Calculations on β-Ga2O3 (space group C2/m) with DFT-r2SCAN yield an electron mass (along c) of 0.26 m_e, an electron mass (normal to the bc plane) of 0.27 m_e and an electron mass (along b) of 0.27 m_e. When it is measured, the electron mass is 0.28 m_e (beta, monoclinic).
With DFT-r2SCAN, we obtain for SrCa₂CuF₈ (space group P1̄) an electron mass (at 5° from [1−10]) of 10 m_e.
Calculations on C13H19Cl2NO (space group P-1) with r2SCAN+rVV10 yield an electron mass (at 5° from c) of 5.8 m_e, an electron mass (at 6° from the normal to the ac plane) of 17 m_e and an electron mass (at 5° from the normal to the bc plane) of 45 m_e.
With r2SCAN+rVV10, we obtain for FrNaPo (space group P4/nmm) an electron mass (in the ab plane) of 0.17 m_e and an electron mass (along c) of 0.18 m_e.
With r2SCAN+rVV10, we obtain for KNdSiSe₄ (space group P2₁) an electron mass (along b) of 0.69 m_e, an electron mass (at 2° from a) of 0.99 m_e and an electron mass (at 2° from the normal to the ab plane) of 9.4 m_e.
With r2SCAN+rVV10, we obtain for Cs3HI2 (space group P-3m1) an electron mass (in the ab plane) of 0.56 m_e and an electron mass (along c) of 0.50 m_e.
Calculations on gallium iodate (space group P6₃) with DFT-r2SCAN yield an electron mass (in the ab plane) of 0.97 m_e and an electron mass (along c) of 1.0 m_e.
Calculations on double perovskite Ca₂ScOsO₆ with DFT-r2SCAN yield an electron mass (along b) of 0.56 m_e and an electron mass (along a) of 0.81 m_e.
With DFT-r2SCAN, we obtain for Cu₃(P₂O₇)₂ (space group P1̄) an electron mass (at 22° from [1−10]) of 11 m_e and an electron mass (at 2° from [01−1]) of 33 m_e.
Calculations on Na₂PaUS₆ (space group P2₁/c) with DFT-r2SCAN yield an electron mass (at 21° from the normal to the bc plane) of 4.1 m_e and an electron mass (along b) of 5.2 m_e.
Calculations on CsInVCl₆ (space group P312) with r2SCAN+U+rVV10 yield an electron mass (in the ab plane) of 1.2 m_e and an electron mass (along c) of 1.1 m_e.
With DFT-r2SCAN, we obtain for ZnAl2S4 (space group P-42m) an electron mass (in the ab plane) of 0.50 m_e and an electron mass (along c) of 0.51 m_e.